With DFT-PBEsol, we obtain for MgDyAlPb2 (P3m1, trigonal) a density of states within about 0.2 eV of the Fermi energy of 1.597 states/eV per atom, an electron spin polarization in an energy window around EF of -87.92 % and a largest on-site spin moment of 4.600 Bohr magnetons.
Calculations on AuSnAs (R3m) with AFQMC yield a cohesive energy of the solid of 3.314 eV per atom.
With DFT-r2SCAN, we obtain for KAg2InCl6 (R-3, rhombohedral) an electron band mass of 0.60 mₑ.
With DFT-r2SCAN, we obtain for TiAl (P4/mmm, tetragonal) (in the MnAl lattice) a lowest ω_opt(Γ) (< 0 if imaginary) of 398.6 cm⁻¹.
With GFN1-xTB (tight binding), we obtain for GaAl2As3 (Imm2, orthorhombic) (external pressure of 4 GPa) a V/N of 21.2 A^3/atom.
Calculations on Y2CuO2 (I4/mmm, tetragonal) (in the Y2AuO2 lattice) with DFT-r2SCAN yield an avg. NN distance rNN of 2.443 Å and a mean bond length between the Cu site and its 22 nearest neighbours of 3.568 Å.
With rev-vdW-DF2, we obtain for L11 PtCu (R-3m) (at 9 GPa) a lowest ω_opt(Γ) (< 0 if imaginary) of 119.0 cm⁻¹.
With DFT-PBEsol, we obtain for Ti4MgC2P (P-6m2, hexagonal) a bulk resistivity at room temperature of 30.3 micro-ohm cm.
With DFT-PBEsol, we obtain for Ag2Al (Cmmm, orthorhombic) (remark: without LO-TO splitting) a top zone-centre optical mode of 248 cm⁻¹.
In experiments on unstrained Nb3Ir (Pm-3n), the volume is 16.89 Å³/atom (diffraction). Calculations on A15 Nb3Ir ((001)-plane biaxial strain: +1%) with r²SCAN+SOC yield a V/N of 17.3 A^3/atom.
Calculations on rock salt TiC (Fm-3m, cubic) (-1% uniaxial strain parallel to [111]) with DFT-PBEsol yield a density of states within about 0.2 eV of the Fermi energy of 0.149 states/eV per atom, an E_strain of 1.221 meV per atom and a uniaxial stress (tension positive) of -4.083 GPa.
With DFT-r2SCAN, we obtain for HfNb3C2N2 (Pmmm, orthorhombic) a formation energy of -1.06 eV per atom.
Calculations on Nb2B3 (Imm2, orthorhombic) with DFT-r2SCAN yield a V/N of 10.7 A^3/atom.
With DFT-PBEsol, we obtain for HfAl2Si (Cmcm) a λe-ph of 0.315 and an electron mean free path (EMFP) at 300 K of 9.657 nm.
With DFT-r2SCAN, we obtain for SrCaRu2Ge2 (P4mm, tetragonal) a lattice constant a of 4.351 Å, a lattice parameter c of 6.961 Å, a D_calc of 5.985 g/cm³ and an avg. NN distance rNN of 2.677 Å.
With DFT-r2SCAN, we obtain for CaAsO2Cl (P2_1/m, monoclinic) a lowest ω_opt(Γ) (< 0 if imaginary) of -244.0 cm⁻¹, an average electronic part of the relative permittivity of 3.498 and a direction-averaged n(0) of 1.870.
With r²SCAN+D3(BJ), we obtain for In2SSe2 (R-3m, rhombohedral) a formation energy of -0.70 eV per atom.
With DFT-HSE06, we obtain for Ir6Ge2Si (P-6, hexagonal) a density of states within about 0.2 eV of the Fermi energy of 0.536 states/eV per atom.
With SCAN+rVV10, we obtain for AgInSnTe4 (I-4, tetragonal) a formation energy of -0.21 eV per atom.
Calculations on Pb5SSe3Te (I4mm, tetragonal) (-0.75% uniaxial strain parallel to [001]) with PET-OMat-S (machine-learned potential) yield a lowest ω_opt(Γ) (< 0 if imaginary) of -53.48 cm⁻¹.
With PET-OMat-S (machine-learned potential), we obtain for Mg2ZrIn (P4/mmm, tetragonal) (remark: without LO-TO splitting) a top zone-centre optical mode of 262 cm⁻¹.
Calculations on Zr4AlC2As (P-6m2) with PET-OMAD-S (machine-learned potential) yield a polycrystalline shear modulus in the Voigt-Reuss-Hill approximation of 83.08 GPa, a Hill-averaged Young's modulus of 206.2 GPa, an elastic stiffness coefficient c11 of 230.7 GPa, an elastic stiffness coefficient c12 of 80.37 GPa, an elastic stiffness coefficient c13 of 88.57 GPa and an elastic stiffness coefficient c33 of 217.8 GPa.
Calculations on infinite-layer SrCuO2 (+2.25% uniaxial strain parallel to [100]) with r²SCAN+D3(BJ) yield a density of states within about 0.2 eV of the Fermi energy of 0.177 states/eV per atom and a mean Fermi speed of 6.834 10⁵ m/s.
Calculations on CaY2InO (P4/mmm, tetragonal) with DFT-r2SCAN yield a density of states within about 0.2 eV of the Fermi energy of 0.418 states/eV per atom, a free-carrier plasma energy averaged over all directions of 2.971 eV, an intraband plasma frequency ωp (E ∥ ab) of 3.215 eV, an unscreened plasma frequency along c of 2.409 eV, an orientationally averaged ρλ figure of merit of 24.34 10⁻¹⁶ Ω m² and a bulk resistivity × MFP, basal plane of 20.60 10⁻¹⁶ Ω m².
With PET-OMat-S (machine-learned potential), we obtain for ZrIrZnIn (F-43m, cubic) (uniaxial [110] strain of +2%, laterally clamped) an E_strain of 4.549 meV per atom and a uniaxial stress (tension positive) of 3.952 GPa.
Calculations on Pb4HgZnTe6 (P3m1, trigonal) with DFT-PBEsol yield a mh* (harmonic average over directions) of 0.430 mₑ.
Calculations on Lu2MoO6 (I-42m) with PET-MAD-S 1.6 (machine-learned potential) yield an incompressibility of 134 GPa.
With DFT-PBEsol, we obtain for Ga7NSb6 (R3m, rhombohedral) a density of states within about 0.4 eV of the Fermi energy of 0.142 states/eV per atom.
With DFT-PBEsol, we obtain for NbMo4Si (Amm2) (-1% uniaxial strain along [001]) a V/N of 15.1 A^3/atom.
Calculations on Ti2ZrAl5 (I4/mmm) with SCAN+rVV10 yield a density of states within about 0.2 eV of the Fermi energy of 0.475 states/eV per atom.
With DFT-PBEsol, we obtain for LaHf2Hg3In6 (C2/m) a lowest ω_opt(Γ) (< 0 if imaginary) of 43.63 cm⁻¹.
Calculations on MgPbSi2Sb4 (I-4) with DFT-HSE06 yield a computed VBM–CBM gap of 0.00 eV.